crystal, symmetry, case, method, remark, result, measured
V3O5, P2/c, -, r2SCANh, -, net magnetization 0.62 Bohr magnetons per atom, -
MoS5, Cmcm, -, rev-vdW-DF2, -, density ρ 3.49 g cm⁻³; DOS(EF) 0.50 per eV per atom, -
Y4BiTe3, I4/mmm, -, DFT-PBEsol, -, net magnetization 0.00 Bohr magnetons per atom, -
BeCdSn2As4, "I-42m, no. 121", -, r2SCAN+rVV10, -, computed VBM–CBM gap 0.33 eV, -
Y2NiSi, P21/m, (100) surface, DFT-r2SCAN, -, adsorption energy of H2O calculated with the r²SCAN functional -0.86 eV; adsorption energy of NH3 calculated with the r²SCAN functional -0.96 eV; E_ads(H2O) − E_ads(NH3) (r2SCAN) 0.098 eV, -
Cu2CdGeTe2S2, "C2, no. 5", -, DFT-HSE06, -, computed minimum direct band gap 1.13 eV; computed E_gap with SO coupling 1.03 eV; density ρ 5.42 g cm⁻³; ΔE vs. competing phases 30 meV per atom, -
Zr6Pd7Ga16, Fm-3m, -, DFT-r2SCAN, -, density ρ 8.28 g cm⁻³; ΔE vs. competing phases 47 meV per atom; cohesive energy (E_coh) 4.36 eV/atom; DOS(EF) 0.22 per eV per atom, -
ordered Mg0.2Zn0.8Te, "I-4, no. 82", -, r2SCAN+rVV10, -, density ρ 5.26 g cm⁻³; ΔE vs. competing phases 10 meV per atom; cohesive energy (E_coh) 2.71 eV/atom, -
Zr(HPO3)2, "P-3m1, no. 164", "scheme: MBD-FI, parts: layers", HSE06+TS (on r2SCAN+D4's structures), -, HSE06 exfoliation energy E_exf with TS dispersion correction 23.7 meV Å⁻², -
HfZrCo4B4, P4/mmm, -, DFT-r2SCAN, -, rigidity modulus 176 GPa; modulus of elasticity in tension 428 GPa, -
B2 USb, -, -, DFT-r2SCAN, -, max. atomic moment 2.72 Bohr magnetons; saturation magnetisation μ_0M_s 0.66 T; abs(P(EF)) 58 %; energetic preference for ferromagnetism over the lowest-lying alternative ordering 136 meV per magnetic atom, USb (Fm-3m): ordered moment = 2.85 μB (for U)
ZnScCrS4, "Imma, no. 74", -, DFT-HSE06, -, computed VBM–CBM gap 2.03 eV, -
Ag2PbO2, "C2/c, no. 15", -, DFT-HSE06, -, net magnetization 0.00 Bohr magnetons per atom, -
Ni2O(PO4), "I41/amd, no. 141", (001) surface, DFT-r2SCAN, -, surface energy σ 1.03 J/m^2, -
BaCe2EuO6, "Pmc21, no. 26", -, DFT-HSE06, -, computed VBM–CBM gap 1.49 eV, -
Sc2CoSi2, "C2/m, no. 12", (20-1) surface, DFT-r2SCAN, -, surface energy σ 1.33 J/m^2, -
Mg6GeO8, "Fm-3m, no. 225", -, r2SCAN+rVV10, -, heat of formation -2.83 eV/atom, -
BaTm2Te4, "Pnma, no. 62", -, DD-r2SCANH, 4f levels left out, excess of the smallest direct bandgap over the fundamental bandgap at the DD-r2SCANH level 0.00 eV, -
TaIr2Zn, "I4/mmm, no. 139", -, DFT-r2SCAN, -, mean atomic volume 14.8 Å³/atom, -
Gd3Co4Ge4, "Immm, no. 71", -, DFT-r2SCAN, -, rigidity modulus 73 GPa; modulus of elasticity in tension 177 GPa, -
rocksalt ScSe, "Fm-3m, no. 225", -, DFT-r2SCAN, -, bulk modulus K 89 GPa, -
Fe5Ir3, "Cmmm, no. 65", (010) surface, DFT-r2SCAN, -, surface energy σ 2.47 J/m^2, -
In24WAs7Te24, "Cm, no. 8", -, DFT-HSE06, -, computed minimum direct band gap 0.56 eV, -
Zn2SiTe4, "I-42m, no. 121", -, G0W0 with spin-orbit coupling, -, computed VBM–CBM gap 2.07 eV, -
Ca16Al24Cr3NbO64, "I-4, no. 82", -, DFT-r2SCAN, -, mean atomic volume 14.9 Å³/atom, -
SrLaAuSi3, "Fmmm, no. 69", (012) surface, DFT-r2SCAN, -, workfunction 3.39 eV, -
TlSb, "C2/m, no. 12", -, r2SCAN+rVV10, -, mean atomic volume 31.5 Å³/atom, TlSb (Pm-3m): volume = 28.76 Å³/atom (diffraction)
UWC2, "Pnma, no. 62", -, r2SCAN+rVV10, -, rigidity modulus 159 GPa; modulus of elasticity in tension 398 GPa, -
TbBiSe3, "R3m, no. 160", -, r2SCAN+rVV10, -, mean atomic volume 28.6 Å³/atom, -
Hf3SiO8, "I-42m, no. 121", -, G0W0 with the Bethe-Salpeter equation (from r2SCAN), "estimated for the indirect exciton, with the direct one at 6.23 eV", computed optical bandgap at the G0W0/BSE level 5.97 eV, -
MgHfCu4, "F-43m, no. 216", -, DFT-r2SCAN, -, mean atomic volume 14.1 Å³/atom, -
Cu9Ag, Pmmm, (001) surface, the study of adsorption in HSE06+D4 (starting from r2SCAN's structures), -, energy of adsorption of hydrogen from D4-corrected HSE06 -0.24 eV; energy of adsorption of sulfur from D4-corrected HSE06 -2.06 eV; E_ads(H) − E_ads(S) (HSE06+D4) 1.82 eV, -